Relaxed structures from a DFT study of interstitial Fe in InN (P63mc)

They can include metastable forms and reference structures, such as a clean host or a free molecule. Learned potentials proposed many of the starting structures, and made any amorphous part.

A periodic cell (FeIn36N36, net moment 4 μB), relaxed in DD-RSH-CAM with forces of up to 0.18 eV/Å left:
73
Lattice="10.6423 0 0 5.3212 9.2165 0 0 0 11.4437" pbc="T T T"
Fe 5.323 9.215 1.663
N 10.65 1.938 2.115
N 3.595 2.073 2.132
N 7.056 2.074 2.131
N 5.326 5.07 2.131
N 8.869 5.118 2.14
N 12.422 5.118 2.141
N 10.646 8.195 2.141
N 14.288 8.247 2.115
N 7.005 8.251 2.112
In 5.325 1.02 2.848
In 3.55 4.096 2.848
In 7.099 4.095 2.849
In 10.645 4.089 2.817
In 8.865 7.169 2.816
In 12.424 7.169 2.818
In 1.954 1.127 3.014
In 8.694 1.127 3.014
In 5.325 6.96 3.014
N 5.326 1.028 5.009
N 3.556 4.093 5.009
N 7.094 4.092 5.011
N 10.647 4.084 4.975
N 8.863 7.174 4.974
N 12.431 7.174 4.976
N 1.798 1.034 5.107
N 8.854 1.034 5.108
N 5.326 7.143 5.107
In 10.649 2.069 5.738
In 8.874 5.12 5.676
In 12.422 5.12 5.677
In 7.119 8.182 5.737
In 10.648 8.193 5.676
In 14.179 8.182 5.737
In 3.59 2.069 5.76
In 7.065 2.068 5.762
In 5.327 5.078 5.762
N 8.867 5.116 7.842
N 12.425 5.116 7.842
N 10.646 8.197 7.842
N 3.565 2.055 7.903
N 7.084 2.054 7.904
N 10.646 2.056 7.894
N 5.324 5.102 7.904
N 7.107 8.186 7.893
N 14.186 8.186 7.894
In 1.787 1.027 8.535
In 8.862 1.027 8.535
In 10.645 4.119 8.526
In 5.324 7.154 8.535
In 8.893 7.153 8.527
In 12.397 7.153 8.526
In 5.323 1.01 8.577
In 3.54 4.098 8.577
In 7.106 4.098 8.577
N 1.786 1.031 10.711
N 5.326 1.022 10.741
N 8.868 1.03 10.712
N 3.549 4.101 10.741
N 7.102 4.1 10.741
N 10.646 4.141 10.702
N 8.909 7.149 10.703
N 5.326 7.165 10.71
N 12.385 7.15 10.702
In 10.65 2.115 11.271
In 7.157 8.165 11.27
In 14.14 8.163 11.27
In 3.557 2.052 11.405
In 7.099 2.052 11.404
In 5.327 5.122 11.404
In 8.867 5.119 11.414
In 12.428 5.12 11.414
In 10.648 8.201 11.414
